Calculated properties

formula	symmetry	system	measured	theory	remark	result
Co4NiPdY6	No. 139	under uniaxial strain of -2.4% in the [100] direction	-	PET-OMat-S (machine-learned potential)	-	volume 19.2 A^3/atom
Cu3Sn	No. 221	-	Cu3Sn (Cmcm): volume 14.29 Å³/atom (293 K, diffraction)	optB88-vdW	-	volume 14.7 A^3/atom
zincblende InN	-	+1.6% biaxial (001) strain at constant perpendicular cell length	InN (F-43m): highest zone-centre phonon 457 cm⁻¹ (film, Raman scattering)	AM05	without LO-TO splitting	highest Γ-point phonon frequency 426 cm-1
Se4TiZr	No. 10	under uniaxial strain of -3% in the [010] direction	-	optB88-vdW	-	DOS near EF (about ±0.2 eV) 0.211 states/eV per atom; strain energy 7.056 meV per atom; tension-positive uniaxial stress -3.141 GPa
Bi2Mg4RbSb	No. 123	using the CsMg4SbBi2 cell parameters	-	PBEsol	-	computed direct gap Eg,dir 0.762 eV
CdCu2S4Si	No. 31	pressure: 2.5 GPa	CdCu2S4Si (orthorhombic, Pmn21) at ambient pressure: band gap 2.45 eV	r²SCAN+D3(BJ)-ATM	-	computed bandgap 1.56 eV
In2O	P63mc	-	-	PBEsol	-	formation enthalpy -0.67 eV per atom
AuCu2Zn	P4/mmm	-	-	HSE06	without LO-TO splitting	highest Γ-point phonon frequency 191 cm-1